Computed values

crystal	symmetry	case	measured	functional	remark	result
As₂Cd₂Eu	P3̄m1	-	saturation moment per atom = 1.4 μB (trigonal layered, 4 K, magnetometry)	PBE	-	net spin moment 1.39 μ_B/atom
Al₄Ba	I4/mmm	-	-	r²SCAN+rVV10	-	near-Fermi-level density of states (DOS, window half-width ≈ 0.4 eV) 0.252 states/eV per atom
GeSb₂Se₄	-	two-dimensional structure	-	HSE06	-	calculated direct band gap 0.607 eV
AgCu₃Ni₂Sn₂	Pmm2	-	-	SevenNet-l3i5 (machine-learned potential)	-	atomic volume 14.7 Å^3/atom
ordered LiTa₀.₅Nb₀.₅O₃	R3	m/n superlattice, m = 1, n = 1	-	GW (G₀W₀@PBE)	-	calculated energy band gap 5.13 eV
ordered KCdP₀.₅Sb₀.₅	P3m1	-	-	PBE	-	density ρ 3.496 g cm⁻³; average nearest-neighbor distance ⟨d_NN⟩ 2.938 Å; a 4.682 Å; unit cell dimension c 11.40 Å; average distance from Cd to its 3 nearest neighbors 2.725 Å
HfSTe	P3m1	-	-	revPBE	doubtful: it includes the strain energy of another functional's geometry	heat of formation -1.13 eV/atom
FeMnNiPt	R3m	-	-	LDA	not the ground state	net spin moment 0.97 μ_B/atom